Simulation summary

EuLaI4 [C2/c, monoclinic] | DFT-PBEsol | lattice parameter a: 10.04 Å | unit-cell parameter b: 14.48 Å | length of lattice vector c: 7.450 Å; vs expt.: b = 14.791 Å (single crystal, 293 K, single-crystal X-ray diffraction, on the paper's own axes)
chalcopyrite CuInTe2, substitutional Li on the In site, 1-in-8 replacement | DFT-r2SCAN | lattice parameter a: 6.195 Å | length of lattice vector c: 12.47 Å | average distance from the dopant site to its 4 nearest neighbors: 2.726 Å | relative change in volume per atom: -1.386 %
hexagonal Mg3BN3, substitutional Lu on the Mg site (4-fold site), 1-in-24 replacement | DFT-PBEsol | lattice parameter a: 3.572 Å | length of lattice vector c: 15.95 Å | average distance from the dopant site to its 4 nearest neighbors: 2.187 Å | relative change in volume per atom: 1.487 %
CsKSiH6 [F-43m] | DFT-r2SCAN | lattice parameter a: 8.226 Å
ordered ZrBr1.5Cl1.5 [P-62m, hexagonal], substitutional Se on the Br site, 1-in-9 replacement | r2SCAN+D3(BJ) | lattice parameter a: 6.618 Å | length of lattice vector c: 6.145 Å | average distance from the dopant site to its 2 nearest neighbors: 2.558 Å | relative change in volume per atom: -0.208 %
ordered CdS0.875Se0.125 [P3m1, trigonal] | DFT-r2SCAN | lattice parameter a: 4.189 Å | length of lattice vector c: 27.26 Å
HfTiNi2Ge4 [P4mm, tetragonal] | DFT-r2SCAN | lattice parameter a: 3.746 Å | length of lattice vector c: 8.631 Å
AgCuZnGeTe4 [I-4, tetragonal], substitutional Ga on the Zn site, 1-in-5 replacement | DFT-r2SCAN | lattice parameter a: 6.155 Å | length of lattice vector c: 12.28 Å | average distance from the dopant site to its 4 nearest neighbors: 2.687 Å | relative change in volume per atom: 0.715 %
stannite-type Cu2HgSnS4, substitutional vanadium on the Sn site, 1-in-4 replacement | DFT-r2SCAN | lattice parameter a: 5.567 Å | length of lattice vector c: 10.80 Å | average distance from the dopant site to its 4 nearest neighbors: 2.255 Å | relative change in volume per atom: -1.946 %
Ir4InSe8 [I-4m2, tetragonal] | DFT-r2SCAN | lattice parameter a: 7.519 Å | length of lattice vector c: 10.63 Å
Ge2AlTaO6, Bi substituting for Ge in a sheet, 1 in 6 | DFT-r2SCAN | lattice parameter a: 5.030 Å | distance between the outermost atomic planes: 4.196 Å | average distance from the dopant site to its 3 nearest neighbors: 2.205 Å | relative change in area per atom: 2.693 %
Ga2AlN2P [P63mc, hexagonal], substitutional C on the P site, 1-in-6 replacement | DFT-r2SCAN | lattice parameter a: 3.323 Å | length of lattice vector c: 16.57 Å | average distance from the dopant site to its 4 nearest neighbors: 1.950 Å | relative change in volume per atom: -3.384 %
Mn2IrCo2PtAl2 [P-4m2, tetragonal], substitutional Zn on the Ir site, 1-in-4 replacement | DFT-PBEsol | lattice parameter a: 4.148 Å | length of lattice vector c: 5.864 Å | average distance from the dopant site to its 8 nearest neighbors: 2.508 Å | relative change in volume per atom: -0.312 %
Mg2CdZn2O5 [I-4m2, tetragonal], substitutional Au on the Mg site, 1-in-10 replacement | DFT-r2SCAN | lattice parameter a: 3.320 Å | length of lattice vector c: 23.09 Å | average distance from the dopant site to its 4 nearest neighbors: 2.269 Å | relative change in volume per atom: 0.953 %
ordered Sn0.25Ge0.75O2 [C2, monoclinic], substitutional Bi on the Ge site (site 2 of 2), 1-in-6 replacement | DFT-HSE06 | lattice parameter a: 7.569 Å | unit-cell parameter b: 7.333 Å | length of lattice vector c: 7.823 Å | average distance from the dopant site to its 4 nearest neighbors: 2.090 Å | relative change in volume per atom: 8.991 %
Ni3N [P6322] | DFT-r2SCAN | lattice parameter a: 4.573 Å | length of lattice vector c: 4.241 Å; vs expt.: a = 4.622, c = 4.306 Å
CsAgBr2Cl [I4/mmm, tetragonal] | DFT-PBEsol | lattice parameter a: 7.524 Å | length of lattice vector c: 10.46 Å
Sr2AgCu3Sb4 [C222, orthorhombic], substitutional Ba on the Sr site, 1-in-6 replacement | DFT-PBEsol | lattice parameter a: 6.484 Å | unit-cell parameter b: 6.494 Å | length of lattice vector c: 10.79 Å | average distance from the dopant site to its 16 nearest neighbors: 3.531 Å | relative change in volume per atom: 0.717 %
hexagonal GaTe [P63/mmc, hexagonal], substitutional Be on the Ga site, 25% Be doping | r2SCAN+D3(BJ) | lattice parameter a: 4.029 Å | length of lattice vector c: 16.25 Å | average distance from the dopant site to its 4 nearest neighbors: 2.397 Å | relative change in volume per atom: -6.330 %
Ba2MgGa4Al3 [C222, orthorhombic], substitutional Pb on the Ga site (site 3 of 3), 1-in-12 replacement | DFT-r2SCAN | lattice parameter a: 6.491 Å | unit-cell parameter b: 6.523 Å | length of lattice vector c: 11.25 Å | average distance from the dopant site to its 5 nearest neighbors: 2.903 Å | relative change in volume per atom: 1.877 %
Ni6GeTe2 [I4mm, tetragonal] | DFT-PBEsol | lattice parameter a: 3.679 Å | length of lattice vector c: 18.70 Å | crystallographic density Dx: 8.919 g/cm³ | mean distance to the closest neighbouring atom: 2.479 Å | minimum nearest-neighbour distance: 2.465 Å
ordered Si0.5Ge0.5 [P63mc, hexagonal], substitutional Mn on the Si site (site 1 of 3), 1-in-18 replacement | DFT-r2SCAN | lattice parameter a: 3.905 Å | length of lattice vector c: 19.49 Å | average distance from the dopant site to its 4 nearest neighbors: 2.443 Å | relative change in volume per atom: 0.721 %
BaAg2Al2 [P4/nmm, tetragonal] | DFT-r2SCAN | lattice parameter a: 4.610 Å | length of lattice vector c: 11.19 Å
wurtz-stannite MgCu2SiS4, substitutional Ag on the Mg site, 1-in-4 replacement | DFT-r2SCAN | lattice parameter a: 7.538 Å | unit-cell parameter b: 6.408 Å | length of lattice vector c: 6.191 Å | average distance from the dopant site to its 4 nearest neighbors: 2.524 Å | relative change in volume per atom: 0.313 %